At the rVV10 level, Ti₃SeO₅ (space group No. 157) shows a hole effective mass m_h* harmonically averaged over directions of 1.557 m₀.
According to r2SCAN+SOC, HfTa₃In₈ (space group No. 139) has a formation energy from the elements of -0.03 eV per atom.
According to GGA-PBEsol, CoAgInSe₃ (space group No. 8) (remark: not the ground state) has a D(E) averaged from about 0.2 eV below to about 0.2 eV above E_F of 0.476 states/eV per atom, a near-E_F spin polarization of -12.91 % and a largest local spin magnetic moment μ_spin of 1.735 μ_B.
At the PET-OMat-S (machine-learned potential) level, CuAl (space group No. 62) (at the lattice parameters of AuAl) (remark: without LO-TO splitting) shows a maximum zone-center phonon frequency (no LO-TO splitting) of 245 cm⁻¹.
According to r²SCAN, MgGa₂Se₂Te₂ (space group No. 5) (under biaxial strain of +2% in the (100) plane) has a static dielectric constant of 9.6.
According to GGA-PBEsol, HfNbCu₂Si₄ (space group No. 99) has a formation energy from the elements of -0.54 eV per atom.
At the OFR2 level, AgAl (space group No. 63) (at the lattice parameters of AgSn) shows a D(E) averaged from about 0.2 eV below to about 0.2 eV above E_F of 0.387 states/eV per atom and a Fermi-surface average of v_F of 9.310 10⁵ m/s.
At the AM05 level, MnNi₅P (space group No. 123) shows a net spin moment of 0.60 μB per atom.
According to HISS, Sc₃Al₂GaN₆ (space group No. 156) has a conduction-band effective mass of 0.31 m₀.
According to r²SCAN, YScAl₂N₄ (space group No. 12) has a static dielectric constant of 33.9.
According to GGA-PBEsol, SrAgGaN (space group No. 129) has a formation energy from the elements of -0.47 eV per atom.
At the SOGGA level, W2Ru3Pt3 (space group P-6m2) shows a volume of 14.2 Å^3/atom.
According to PET-OMat-S (machine-learned potential), KTlS₃ (space group No. 36) (applied [001]–[010] shear of +3.38%) has an E_strained − E_unstrained of 0.704 meV/atom and a shear component of the stress tensor of 0.233 GPa.
According to vdW-DF3-opt2, As₃PS₆ (space group No. 6) has a hole effective mass m_h* harmonically averaged over directions of 0.567 m₀.
According to PET-MAD-S 1.6 (machine-learned potential), Zn₇S₅Te₂ (space group No. 160) (remark: without LO-TO splitting) has a maximum zone-center phonon frequency (no LO-TO splitting) of 337 cm⁻¹.
According to r2SCAN+D3(BJ), MoSTe (space group Cm) has a length of lattice vector a of 13.88 angstrom, a lattice parameter b of 3.350 angstrom, a c-axis length of 10.07 angstrom, a crystal density of 6.430 g cm⁻³, a mean NN distance of 2.502 angstrom and a ∠(a, c) of the conventional cell of 122.2 °.
At the r²SCAN level, YScCSe (space group No. 187) shows a volume of 18.3 Å^3/atom.
At the HSE level, AuAgF₆ (space group No. 148) shows a minimum optical phonon frequency ω_min at the Γ point (imaginary modes negative) of 40.80 cm⁻¹.
At the EAM (force field) level, Co₂Fe (space group No. 15) (+1.2% uniaxial deformation along [010]) shows a volume of 11.3 Å^3/atom.
At the HSE level, Ga₄PAsSb₂ (space group No. 25) shows a formation energy from the elements of -0.31 eV per atom.
At the GGA-PBEsol level, SrYRu₂Ge₂ (space group No. 99) shows a D(E) averaged from about 0.2 eV below to about 0.2 eV above E_F of 0.718 states/eV per atom, an arithmetic mean of the Voigt and Reuss shear moduli of 39.08 GPa, an aggregate Young's modulus Y (VRH) of 97.23 GPa, an elastic modulus C11 of 165.2 GPa, an elastic modulus C12 of 51.93 GPa and an elastic modulus C13 of 40.98 GPa.
At the DFT-LDA level, TlTaF₆ (space group No. 225) shows a formation energy from the elements of -3.07 eV per atom.
According to rVV10, HfZrSe₃Te (space group No. 156) (-0.75% uniaxial deformation along [11̄00]) has a volume of 27.1 Å^3/atom.
At the r2SCAN0 level, Cd₂ZnSe₃ (space group No. 119) (at p = 3 GPa) shows a theoretical energy band gap of 2.75 eV. Experimentally, Cd2ZnSe3 (alloy, P63mc) at ambient pressure has a band gap of 1.99 eV (295 K, photoluminescence).